Simulation summary

monoclinic BiHgCs2H (P2_1/m, monoclinic)
functional: r2SCAN+rVV10
atomic volume: 38.5 Å³ per atom

tetragonal PbNa2F6 (P4_2/mnm, tetragonal)
functional: r2SCAN meta-GGA
atomic volume: 14.9 Å³ per atom

rhombohedral AuCu6 (R-3m, rhombohedral)
functional: r2SCAN meta-GGA
atomic volume: 12.4 Å³ per atom

β-Zr
functional: r2SCAN meta-GGA
atomic volume: 22.9 Å³ per atom
experiment: volume = 23.72 Å³/atom (diffraction)

triclinic AgFr2PS4 (P-1, triclinic)
functional: r2SCAN+rVV10
atomic volume: 29.8 Å³ per atom

tetragonal BiZnBaF (P4/nmm, tetragonal)
functional: r2SCAN+rVV10
atomic volume: 24.6 Å³ per atom

cubic Zn2AuMn (Fm-3m, cubic)
functional: r2SCAN meta-GGA
atomic volume: 14.9 Å³ per atom

MgHfN2 (Pnma)
functional: r2SCAN meta-GGA
atomic volume: 13.0 Å³ per atom

orthorhombic Mn2CsO4 (Pmmn, orthorhombic)
functional: r2SCAN+U
atomic volume: 15.2 Å³ per atom

La2Y2Ru (C2/m)
functional: r2SCAN meta-GGA
atomic volume: 32.2 Å³ per atom

tetragonal SnGa3Ni12 (P4/mmm, tetragonal)
functional: r2SCAN meta-GGA
atomic volume: 11.4 Å³ per atom

hexagonal SnRhPr (P-62m, hexagonal)
functional: r2SCAN meta-GGA
atomic volume: 22.6 Å³ per atom

tetragonal Pt4PdNi4 (I4/mmm, tetragonal)
functional: r2SCAN meta-GGA
atomic volume: 13.4 Å³ per atom

tetragonal Al7GaLa2 (P4mm, tetragonal)
functional: r2SCAN meta-GGA
atomic volume: 20.9 Å³ per atom

PrRh2Si2 (I4/mmm)
functional: r2SCAN meta-GGA
atomic volume: 17.2 Å³ per atom

orthorhombic LiVH2P2O8 (P2_12_12, orthorhombic)
functional: r2SCAN+U
atomic volume: 10.0 Å³ per atom

monoclinic ZnAgZr (C2/m, monoclinic)
functional: r2SCAN meta-GGA
atomic volume: 18.1 Å³ per atom

monoclinic HgRbF5 (C2/m, monoclinic)
functional: r2SCAN meta-GGA
atomic volume: 18.2 Å³ per atom

monoclinic UCd2Na3Se6 (C2/m, monoclinic)
functional: r2SCAN+rVV10
atomic volume: 24.1 Å³ per atom

C16H22N4NiO10S2 (P-1)
functional: r2SCAN+rVV10
atomic volume: 9.5 Å³ per atom

tetragonal VCs3OF5 (I4mm, tetragonal)
functional: r2SCAN+U
atomic volume: 20.9 Å³ per atom

cubic Zn2PdZr (F-43m, cubic)
functional: r2SCAN meta-GGA
atomic volume: 16.1 Å³ per atom

monoclinic SnRbCsS3 (C2/m, monoclinic)
functional: r2SCAN+rVV10
atomic volume: 33.8 Å³ per atom

monoclinic HgCuTlSe2 (P2/c, monoclinic)
functional: r2SCAN+rVV10
atomic volume: 26.3 Å³ per atom

monoclinic FeMo2Ti8 (C2/m, monoclinic)
functional: r2SCAN meta-GGA
atomic volume: 16.2 Å³ per atom

cubic Al16Mg13 (I-43m, cubic)
functional: r2SCAN meta-GGA
atomic volume: 19.2 Å³ per atom

LaCo4Ga (P-6m2)
functional: r2SCAN meta-GGA
atomic volume: 15.2 Å³ per atom

tetragonal AlPd3Ca2Si4 (P-4m2, tetragonal)
functional: r2SCAN meta-GGA
atomic volume: 17.6 Å³ per atom

trigonal Co8HfMg3 (P3m1, trigonal)
functional: r2SCAN meta-GGA
atomic volume: 13.3 Å³ per atom

rhombohedral GaAu2CuSc4 (R-3m, rhombohedral)
functional: r2SCAN meta-GGA
atomic volume: 18.7 Å³ per atom

monoclinic AlYBa2O5 (P2_1/c, monoclinic)
functional: r2SCAN meta-GGA
atomic volume: 16.1 Å³ per atom

rhombohedral Y8SbAs3Te4 (R-3m, rhombohedral)
functional: r2SCAN+rVV10
atomic volume: 27.4 Å³ per atom